Calculated properties

crystal & symmetry & case & measured & functional & remark & result \\
\hline
Sn2Si3 & Cm & on the lattice of Ge2Si3 & - & HSE12s & - & D(E) averaged from about 0.2 eV below to about 0.2 eV above E$_{F}$ 0.051 states/eV per atom \\
HgGeS & P3m1 & - & - & GGA-PBEsol & - & bulk elastic modulus 23 GPa \\
Ti$_{2}$MoAl & P4/mmm & - & - & r²SCAN & - & (ρλ)_ab 11.03 10⁻¹⁶ Ω m²; ρλ along the c-axis 17.04 10⁻¹⁶ Ω m² \\
C38-type MnAlGe & - & -2% biaxial strain in the (110) plane & - & PBEsol+DMFT & - & largest paramagnetic-state d-shell local moment at long times 1.963 μB; largest unscreened (instantaneous) d-shell local moment 2.587 μB \\
BaSr$_{2}$Cu$_{6}$Al$_{3}$ & C2/m & - & - & r2SCAN+D3(BJ)-ATM & - & formation energy per atom -0.22 eV atom⁻¹ \\
Sc$_{2}$InS & R3m & - & - & DFT-LDA & - & formation energy per atom -1.31 eV atom⁻¹ \\
Y4PbGe7 & Cm & - & - & GGA-PBEsol & - & Voigt–Reuss–Hill shear modulus 41.98 GPa; aggregate Young's modulus Y (VRH) 105.9 GPa; ω$_{max}$(Γ) of the simulation cell 226.2 cm-1; E$_{mix}$ (ref. YGe$_{2}$ and YPb$_{2}$, both Cmcm) 67.75 meV atom⁻¹; ν$_{VRH}$ 0.261; longitudinal sound velocity v$_{l}$ (polycrystalline) 4.339 km/s \\
V3Pd & Cmmm & - & - & LDA (VWN) & - & D(E) averaged from about 0.2 eV below to about 0.2 eV above E$_{F}$ 1.107 states/eV per atom; mean carrier speed at the Fermi energy 2.943 10⁵ m/s \\
TiPt$_{3}$ & I4/mmm & - & - & SCAN+rVV10 & - & formation energy per atom -1.01 eV atom⁻¹ \\
BeCd$_{3}$S$_{3}$Se & P3m1 & at 1 GPa & - & SG4 & without LO-TO splitting & highest Γ-point phonon frequency 538 cm-1 \\
Al$_{2}$CoRh$_{3}$Ni$_{2}$ & Fmmm & - & - & r²SCAN & doubtful & Voigt–Reuss–Hill shear modulus 103.2 GPa; aggregate Young's modulus Y (VRH) 265.9 GPa; ω$_{max}$(Γ) of the simulation cell 367.3 cm-1; ν$_{VRH}$ 0.288; longitudinal sound velocity v$_{l}$ (polycrystalline) 6.224 km/s; shear sound speed (polycrystalline) 3.396 km/s \\
LiCa2PO & P4/mmm & - & - & r²SCAN & - & effective mass of electrons 0.26 mₑ \\
Au$_{2}$PdIn & I4/mmm & - & - & GGA-PBEsol & - & D(E) averaged from about 0.2 eV below to about 0.2 eV above E$_{F}$ 0.355 states/eV per atom; mean carrier speed at the Fermi energy 9.764 10⁵ m/s; Voigt–Reuss–Hill shear modulus 26.77 GPa; aggregate Young's modulus Y (VRH) 75.86 GPa; C$_{11}$ 183.9 GPa; C$_{12}$ 164.3 GPa \\
Mg$_{4}$SiGeO$_{8}$ & I$\bar{4}$ & - & - & r²SCAN & - & effective mass of electrons 0.40 mₑ \\
NbNi2Sn & Fm-3m & - & - & optB86b-vdW & - & D(E) averaged from about 0.2 eV below to about 0.2 eV above E$_{F}$ 0.601 states/eV per atom; mean carrier speed at the Fermi energy 3.885 10⁵ m/s \\
B$_{3}$N$_{2}$P & I$\bar{4}$m2 & - & - & GGA-PBEsol & - & bulk elastic modulus 274 GPa \\
CaZnIn & I4/mmm & - & - & GGA-PBEsol & without LO-TO splitting & highest Γ-point phonon frequency 179 cm-1 \\
InAl$_{2}$S$_{3}$ & C2/m & - & - & r2SCAN+D3(BJ) & - & computed band gap 1.93 eV \\
Mo$_{2}$AlSb$_{3}$ & P$\bar{4}$m2 & - & - & r²SCAN & - & (ρλ)_avg over directions 33.35 10⁻¹⁶ Ω m²; (ρλ)_ab 28.44 10⁻¹⁶ Ω m²; ρλ along the c-axis 50.94 10⁻¹⁶ Ω m² \\
Ag$_{3}$Co$_{3}$Se$_{5}$S & Cm & - & - & r2SCAN+rVV10 & - & mean atomic volume 19.3 Å³/atom \\
SnO & Pmn21 & +1.5% shear strain between [100] and [010] & - & DFT-LDA & - & wavenumber of the lowest-lying optical phonon at the Brillouin zone centre (negative if imaginary) 100.1 cm-1 \\
LiIrSe2 & R-3m & +1.5% isotropic strain within the (11-20) plane & - & r²SCAN & - & mean atomic volume 19.0 Å³/atom \\
Rb$_{2}$CsKAg$_{4}$S$_{4}$ & C2/m & - & - & SCAN+rVV10 & - & computed band gap 0.73 eV \\
AgTaCu$_{2}$ & P$\bar{6}$m2 & - & - & r2SCAN+SOC & - & formation energy per atom 0.21 eV atom⁻¹ \\
LaLuCo$_{2}$Si$_{2}$ & Imma & - & - & r²SCAN & - & calculated density 7.296 g/cm^3; average nearest-neighbor distance 2.497 Å; cell length a 5.436 Å; length of lattice vector b 5.451 Å; mean interatomic distance between lanthanum and its 8 nearest neighbouring atoms 3.083 Å; mean interatomic distance between lutetium and its 8 nearest neighbouring atoms 2.860 Å \\
RbCa$_{2}$O$_{6}$At & R$\bar{3}$ & - & - & r²SCAN & - & wavenumber of the lowest-lying optical phonon at the Brillouin zone centre (negative if imaginary) 62.41 cm-1; average high-frequency dielectric constant 3.304; long-wavelength index of refraction (isotropic average) 1.818 \\
Mg$_{2}$SeTe & P3m1 & at 6 GPa & - & SCAN & - & computed E$_{g}$^dir 2.665 eV \\
SO$_{2}$ & Aea2 & - & volume = 18.45 Å³/atom (143 K, diffraction) & DFT-LDA & - & mean atomic volume 15.1 Å³/atom \\
LaHgSi & I4$_{1}$md & - & - & rMS-RPBEl & - & mean atomic volume 24.8 Å³/atom \\
MgNi$_{2}$Cu$_{3}$ & P6/mmm & - & - & WC & doubtful: it includes the strain energy of another functional's geometry & formation energy per atom 0.00 eV atom⁻¹ \\
Na$_{2}$MgZrS$_{4}$ & P2/m & on the lattice of Na2MgZrSe4 & - & GGA-PBEsol & - & computed E$_{g}$^dir 1.310 eV \\
D019 WCo$_{3}$ & P6$_{3}$/mmc & -1.5% biaxial strain in the (10-10) plane & - & BEEF-vdW & - & D(E) averaged from about 0.2 eV below to about 0.2 eV above E$_{F}$ 0.607 states/eV per atom; DOS spin polarization near E$_{F}$ -29.06 %; largest on-site spin moment 0.400 μB \\